Computed values

According to optB88-vdW, InAlAs2 (P3m1) (+1.2% uniaxial strain along [0001]) has an electron effective mass m* of 0.04 m_0.

According to DFT (PBEsol), CoCd5O6 (P3m1) has an E_form of -0.92 eV atom⁻¹.

According to DFT (PBE), CuInSe2 (P63/mmc) has an E_form of -0.28 eV atom⁻¹. In the lab, CuInSe2 (I-42d) shows a formation enthalpy of -0.52 eV/atom.

At the DFT (PBEsol) level, ordered Sn0.5Ge0.5O2 (P21/c) (+1.6% (001) biaxial strain) shows a mean atomic volume of 10.1 Å^3/atom.

According to DFT (LDA), Hf5CN4 (R-3m) (-1.6% (0001) biaxial strain) has a theoretical band gap of 0.00 eV.

According to hybrid DFT (HSE06), BN (P-6m2) (+2% biaxial strain in the (0001) plane, other dimensions held) has a theoretical direct gap Eg,dir of 5.670 eV. Experiment gives BN (hexagonal (h-BN), P63/mmc) a smallest direct gap of 6.4 eV (film, 300 K, photocurrent spectroscopy).

At the SevenNet-0 (machine-learned potential) level, CdGeS2 (I4/mcm) (remark: doubtful: it includes the strain energy of another functional's geometry) shows an E_form of -0.15 eV atom⁻¹.

According to DFT (PBEsol), InCl (Cmcm) (+2.4% strain along [010], no Poisson relaxation) has an E_strain of 1.185 meV/atom and a stress along the uniaxial loading direction (positive for tension) of 0.638 GPa.

At the DFT (r2SCAN) level, simple cubic As shows a DOS within ~0.2 eV of EF of 0.399 states/eV per atom and a ⟨vF⟩ of 16.43 10⁵ m/s.

According to DFT (PBE), TaMoCo3Ni3 (Pm) (-1.5% biaxial strain in the (001) plane) has a mean atomic volume of 11.7 Å^3/atom.

At the DFT (PBEsol) level, NaGaSe2 (I-42d) shows a total (electronic + ionic) dielectric constant of 9.5.

According to WC, a 2D form of SnGeSSe (uniaxial strain εxx = +2%, x ∥ shortest lattice vector) has an ionization energy of 4.79 eV.

At the DFT (LDA) level, TiPbCSn (P3m1) (at a pressure of 2 GPa) shows a net magnetization of 0.08 μB/atom.

At the vdW-DF level, CsCl-type LaIn shows a mean atomic volume of 33.0 Å^3/atom.

At the r²SCAN+rVV10 level, GaSe (Fm-3m) (remark: doubtful: it includes the strain energy of another functional's geometry) shows an E_form of -0.41 eV atom⁻¹. Measurements on GaSe (P-6m2) find a formation enthalpy of -159 kJ/mol, or -0.824 eV/atom (298 K).

At the DFT (PBE) level, Pb7S4Se3 (R-3m) (+0.75% uniaxial strain along [0001]) shows an electron effective mass m* of 0.15 m_0.

At the optB88-vdW level, BiGa2N3 (P3m1) (remark: doubtful: the gap is so narrow that the bands may be crossed or inverted) shows a theoretical direct gap Eg,dir of 0.177 eV.

According to DFT (PBE), TiYO3 (P3m1) (at a pressure of 20 GPa) has a net magnetization of 0.20 μB/atom. Experimentally, TiYO3 (orthorhombic GdFeO3-type perovskite, Pnma) at ambient pressure has a saturation moment per atom of 0.16 μB (single crystal, magnetometry).

According to PBE+U, LiFeS2O8 (P21) has a maximum local spin moment of 4.350 μB. In the lab, LiFeS2O8 (P21/c) shows an ordered moment of 4.33 μB (for Fe, 1.85 K, neutron powder diffraction).

At the DFT (PBE) level, CuMnSb (I-4m2) (-2% biaxial strain in the (001) plane) shows a mean atomic volume of 18.6 Å^3/atom.

According to PW91, Ta2Nb2WP5 (R-3m) has a DOS within ~0.2 eV of EF of 0.728 states/eV per atom.

At the PET-OMAD-S (machine-learned potential) level, Na3As-type K3As (P63/mmc) shows a mean atomic volume of 36.5 Å^3/atom. As measured, K3As (P63/mmc) has a volume of 36.99 Å³/atom (diffraction).

At the DFT (PBEsol) level, Tl2Ga2SeTe3 (Fmm2) (-1.5% [100] uniaxial strain) shows a lattice parameter a of 6.560 Å, a unit-cell edge length b of 11.66 Å, a c of 11.81 Å, a density ρ of 7.428 g/cc, a nearest-neighbor distance averaged over all atoms of 2.733 Å and a minimum first-shell coordination distance d_min of Tl of 3.280 Å.

At the rev-vdW-DF2 level, AlBP2 (P3m1) shows an E_form of 0.00 eV atom⁻¹.